First-principles data

## sodium metagallate (NaGaO2) [I-42d], sodium-site magnesium (MgNa), 1 of 8 replaced
HSE results
remark: doubtful: it includes the strain energy of another functional's geometry
substitution energy E_sub: 0.78 eV

## Pt3Pd2Co4Fe [Pmm2]
r²SCAN results
magnetic moment per atom: 1.31 μB/atom

## Au3Pt [P-6m2]
r2SCAN+SOC results
calculated E_gap: 0.00 eV

## SnSTe [R3m], neutral sulfur-site vacancy (VS) (site 1 of 2), 24-atom simulation cell
DFT-LDA results
DOS near E_F (about ±0.4 eV): 0.377 states/eV per atom

## ordered Ga0.8Al0.2As [I-4], aluminum-site beryllium (BeAl), 1 of 4 replaced
optB88-vdW results
remark: doubtful: it includes the strain energy of another functional's geometry
substitution energy E_sub: 0.88 eV

## NiPd3Fe4 [C2/m], (010) facet, 4.1 Å thick film
GGA-PBEsol results
magnetic moment per atom: 1.71 μB/atom

## Mn6YGe6 [P6/mmm]
PBEsol+DMFT results
largest long-lived d-shell local moment in the paramagnetic state: 1.951 μB
maximum equal-time d-shell moment: 2.648 μB

## RhMnZr2, (110)-oriented film, ca. 11 Å thick, outermost manganese exchanged for iron
GGA-PBEsol results
workfunction: 4.18 eV

## SnTi2Hf2S10, two-dimensional (2D) nanosheet
r2SCAN+rVV10 results
electron affinity: 5.70 eV

## ordered Hf0.25Zr0.75N [P-6m2]
rev-vdW-DF2 results
DOS near E_F (about ±0.4 eV): 0.271 states/eV per atom

## PtTiS2Se2 [Pm], neutral platinum-site vacancy (VPt), 24-atom simulation cell
r2SCAN+rVV10 results
avg. 1NN radial relaxation around the defect (+ outward, − inward): -0.236 Å
greatest distance moved by any host atom: 1.663 Å

## LiNbO3-type ZnGeO3 [R3c]
GGA-PBEsol results
Hill-averaged shear modulus G_H: 108.4 GPa
aggregate Young's modulus Y (VRH): 278.7 GPa
C11: 402.4 GPa
C12: 171.1 GPa
C13: 126.9 GPa
C33: 316.7 GPa

## In2Ag7Au3 [P2/m]
HISS results
DOS near E_F (about ±0.4 eV): 0.253 states/eV per atom

## ReBe2 [P6_3/mmc], (10-10) facet, 3.8 Å thick film
HISS results
calculated E_gap: 0.00 eV

## CrPt5 [P4/mmm], (110) surface, 3.8 Å film
GGA-PBEsol results
workfunction: 5.65 eV

## GaY [Cmcm]
PET-OMAD-S (machine-learned potential) results
cell volume per atom: 23.1 Å^3/atom
observed: volume = 23.79 Å³/atom (diffraction)